Calculated properties

* RbLaSe2 [R-3m]: PET-OMAD-S (machine-learned potential) volume 33.2 Å³/atom; vs experimental value: volume = 33.60 Å³/atom (153 K, diffraction)
* TaW3Se8 [P-6m2], -1.6% biaxial strain in the (0001) plane: GFN1-xTB (tight binding) volume 18.2 Å³/atom
* tetragonal CaO3Ti [I4/mcm]: rigid-ion Morse (force field) volume 11.3 Å³/atom; vs experimental value: volume = 11.76 Å³/atom (298 K, diffraction)
* InAlBAs3 [P3m1], P3m1 order with 33% unlike pairs: PET-MAD-S 1.6 (machine-learned potential) volume 21.4 Å³/atom
* Re3TaTi [Fmm2], -2.4% biaxial strain in the (001) plane: PET-MAD-S 1.6 (machine-learned potential) volume 15.1 Å³/atom
* AgGaMg2SeTe3 [Cc]: DFT-PBEsol volume 30.0 Å³/atom
* As5Ga6InSb2 [Imm2]: PET-MAD-S 1.6 (machine-learned potential) volume 25.3 Å³/atom
* Ni4TaV3 [Pmm2]: DFT-r2SCAN volume 12.5 Å³/atom